Calculated properties

Formula & Symmetry & Case & Functional & Result & observed \\
\hline
CdZn$_2$S$_3$ & I$\bar{4}$m2 & (001)-plane biaxial strain: +3%, cell clamped out of plane & DFT-r2SCAN & computed smallest valence-to-conduction band gap at the same k-point 1.956 eV & - \\
PtTeF2 & P21/m & - & r²SCAN+rVV10+SOC & computed smallest valence-to-conduction band gap at the same k-point 1.539 eV & - \\
ordered Hf$_{0.5}$Zr$_{0.5}$RhP & R3m & - & HSEsol & computed smallest valence-to-conduction band gap at the same k-point 2.004 eV & - \\
InAu$_2$AsS$_4$ & P1 & at 6 gigapascals & DFT (LDA) & computed smallest valence-to-conduction band gap at the same k-point 0.649 eV & - \\
YVSe$_4$ & I4$_1$/a & - & PBE0-1/3+SOC & computed smallest valence-to-conduction band gap at the same k-point 2.094 eV & - \\
Cs$_2$KZrOCl$_5$ & I4mm & - & GW (G0W0@HSE06) & computed smallest valence-to-conduction band gap at the same k-point 6.975 eV & - \\
LiAgTa$_2$Se$_6$ & R3 & - & DFT-PBEsol & computed smallest valence-to-conduction band gap at the same k-point 0.700 eV & - \\
Al2NP & P3m1 & +1% biaxial strain in the (0001) plane & DFT-HSE06 & computed smallest valence-to-conduction band gap at the same k-point 0.770 eV & - \\
tetragonal PbTiO$_3$ & - & applied [110]–[001] shear of +1.5% & DFT-HSE06 & computed smallest valence-to-conduction band gap at the same k-point 3.961 eV; strain energy E$_s$ 0.416 meV per atom; shear stress component 0.651 GPa & - \\
KLa$_2$NbO$_6$ & C2/m & biaxial ε$_∥$ = -2%, (001) plane & HSEsol & computed smallest valence-to-conduction band gap at the same k-point 5.178 eV; strain energy E$_s$ 8.680 meV per atom; mean in-plane stress (negative in compression) -4.653 GPa & - \\
Hf$_3$Pt$_2$SSe$_9$ & P3m1 & +1% [1$\bar{1}$00] uniaxial strain & RS-DDH+SOC & computed smallest valence-to-conduction band gap at the same k-point 1.346 eV & - \\
KSbSe$_2$ & C2/c & constrained to the KSbS$_2$ lattice & DFT-HSE06 & computed smallest valence-to-conduction band gap at the same k-point 1.615 eV & - \\
ordered Cu$_2$Sn$_{0.5}$Si$_{0.5}$S$_3$ & Cm & (001)-plane biaxial strain: -3.6%, cell clamped out of plane & DD-PBE0 & computed smallest valence-to-conduction band gap at the same k-point 1.365 eV & unstrained Cu2Sn0.5Si0.5S3 (alloy, Cc): band gap = 1.4 eV \\
B3 BeSe & - & biaxial ε$_∥$ = -0.5%, (001) plane & DSH+SOC & computed smallest valence-to-conduction band gap at the same k-point 5.842 eV & unstrained BeSe (zincblende, F-43m): smallest direct gap = 5.5 eV (direct gap at zone centre) \\
LaLuCu$_2$O$_2$Se$_2$ & P4mm & (100)-plane biaxial strain: +2%, cell clamped out of plane & r²SCANh & computed smallest valence-to-conduction band gap at the same k-point 1.933 eV & - \\
CaSn$_2$Te$_3$ & P$\bar{3}$m1 & - & rev-vdW-DF2 & computed smallest valence-to-conduction band gap at the same k-point 0.612 eV & - \\